| crystal | space group | theory | remark | εs | measured |
|---|---|---|---|---|---|
| alpha-ILiO3 | - | HSE06 | - | 7.3 | static permittivity = 6.6 (for longitudinal-wave transducer element) |
| bromargyrite (AgBr) | - | BLYP | - | 26.1 | static permittivity = 12.5 (298 K) |
| double perovskite Ba2MgO6W | Fm-3m | r2SCAN+rVV10 | - | 19.5 | static permittivity = 19 (complex perovskite, at microwave frequency) |
| cubic perovskite BaF3Li | - | GGA-PBEsol | - | 15.6 | static permittivity = 11.71 (cubic) |
| gamma-CuI | F-43m | r2SCANh | - | 6.6 | static permittivity = 6.5 (experimental value quoted from Hanson et al.) |
| chalcocyanite (CuO4S) | - | LDA | - | 15.9 | static permittivity = 10.3 (298 K) |
| rock-salt EuTe | Fm-3m | B3LYP | - | 13.1 | static permittivity = 6.9 |
| Nd2Ti2O7 | P21 | HSE06 | - | 35.8 | static permittivity = 36.5 ((110) layered perovskite, at microwave frequency) |
| double perovskite AlNbO6Sr2 | - | PBE0 | - | 26.9 | static permittivity = 18.7 (polycrystal, 90 K, capacitance bridge) |
| BaO5Sm2Zn | Pnma | r²SCAN | - | 21.5 | static permittivity = 19.5 (ceramic, at microwave frequency) |
| zinc-blende AlSb | - | revPBE | - | 13.3 | static permittivity = 11 (300 K) |
| beta-GaLiO2 | - | B3LYP | - | 6.8 | static permittivity = 8.5 (for longitudinal-wave transducer element) |
| chalcopyrite CdSnP2 | I-42d | PBE+D3 | - | 15.3 | static permittivity = 11.8 (chalcopyrite, 300 K, unpolarized, infrared) |
| CdCl2-type CoCl2 | R-3m | r2SCAN+U+rVV10, with HSE06's ε∞ | with the DFT code's ε∞ | 5.4 | - |
| BaEr2O5Zn | Pnma | r2SCAN+D3 | - | 17.7 | static permittivity = 16.3 (ceramic, at 9.9 GHz) |
| Mg4Nb2O9 | P-3c1 | HSE06 | - | 13.4 | static permittivity = 12.4 (powder, microwave dielectric measurement) |
| BaNd2CuO5 | P4/mbm | BLYP | - | 30.5 | static permittivity = 17.6 (ceramic, microwave frequency) |
| rock-salt CaS | Fm-3m | HSE06+D3 | - | 9.8 | static permittivity = 9.3 |
| CaWO4 | I41/a | LDA | - | 12.1 | static permittivity = 10.7 (powder, microwave permittivity measurement) |
| zinc-blende BP | F-43m | LDA | - | 9.3 | static permittivity = 11 (zincblende, 300 K) |
| rock-salt BrLi | Fm-3m | RPBE | - | 27.7 | static permittivity = 13.2 (single crystal, 293 K, at 1 kHz) |
| hübnerite (MnO4W) | - | PBE+D3 | D3 may have made this false | 20.3 | static permittivity = 16.5 (298 K, component 33, at 5 to 500 kHz) |
| rock-salt CaSe | Fm-3m | HSE06+D3 | - | 10.0 | static permittivity = 7.8 |
| PrScO3 | Pnma | r2SCAN+rVV10 | - | 23.0 | PrScO3 (Pnma): static permittivity = 29 (film, along b, microwave microscopy) |